NbScSn4 in No. 22 | PET-OMAD-S (machine-learned potential) | ΔH_f: -0.34 eV/atom
Cr2Ga2In2O9 in No. 55 | PBE+U | ΔH_f: -2.05 eV/atom
C2MnW in No. 38 | DFT-PBE (remark: doubtful: it includes the strain energy of another functional's geometry) | ΔH_f: 0.62 eV/atom
6H-silicon carbide in No. 186, relaxed from P63mc polymorph 2 | DFT-r2SCAN (remark: doubtful: it includes the strain energy of another functional's geometry) | ΔH_f: -0.36 eV/atom [experimental value: formation enthalpy = -65.2 kJ/mol, or -0.338 eV/atom (6H, 298 K)]
Ge2ZrTiO6 in Amm2 | DFT-r2SCAN | ΔH_f: -2.45 eV/atom
O6SnSr2Ti in No. 87 | MACE-MPA-0 (machine-learned potential) | ΔH_f: -2.83 eV/atom
C3MoTa2 in No. 139 | DFT-PBEsol (remark: doubtful: it includes the strain energy of another functional's geometry) | ΔH_f: -0.47 eV/atom
MoSTe in R3m | PBE+D3(BJ) | ΔH_f: -0.47 eV/atom
CrGe3Y in No. 194, ferromagnetic order | DFT-PBEsol | ΔH_f: -0.41 eV/atom
O6RbRu2Sc in No. 121 | DFT-PBEsol | ΔH_f: -1.61 eV/atom
C11Si in No. 8 | DFT-PBE | ΔH_f: 0.30 eV/atom
Se4Ta3 in No. 12 | r²SCAN+SOC (remark: doubtful: it includes the strain energy of another functional's geometry) | ΔH_f: -0.75 eV/atom
Ce2SbO2 in I4/mmm | SCAN (remark: doubtful: it includes the strain energy of another functional's geometry) | ΔH_f: -2.94 eV/atom
Mg3S2Se in No. 8 | MACE-MPA-0 (machine-learned potential) | ΔH_f: -1.36 eV/atom
N2ScY in No. 123 | WC | ΔH_f: -2.14 eV/atom
calcium monosilicide in No. 194 | MACE-MPA-0 (machine-learned potential) | ΔH_f: -0.03 eV/atom [experimental value: CaSi (Cmcm): formation enthalpy = -99.2 kJ/mol, or -0.514 eV per atom (give or take 0.023, at 298 K, from vapour pressures by Knudsen effusion)]
AgB2C2Li in No. 164 | DFT-PBE | ΔH_f: -0.01 eV/atom
RhRu2Ta in No. 123 | WC (remark: doubtful: it includes the strain energy of another functional's geometry) | ΔH_f: -0.32 eV/atom
Br3Cl3Cs2Pb2 in No. 47 | rSCAN (remark: doubtful: it includes the strain energy of another functional's geometry) | ΔH_f: -1.65 eV/atom
O6Sn2TiZr in No. 99 | SCAN | ΔH_f: -2.58 eV/atom
FeNi in No. 187 | r²SCAN+rVV10 | ΔH_f: 0.01 eV/atom
Fe6Ga4Li in No. 166 | MACE-MPA-0 (machine-learned potential) | ΔH_f: -0.15 eV/atom
ReRu in No. 221 | MACE-MPA-0 (machine-learned potential) | ΔH_f: 0.55 eV/atom
B2CoNi in No. 123 | DFT-PBE | ΔH_f: 0.01 eV/atom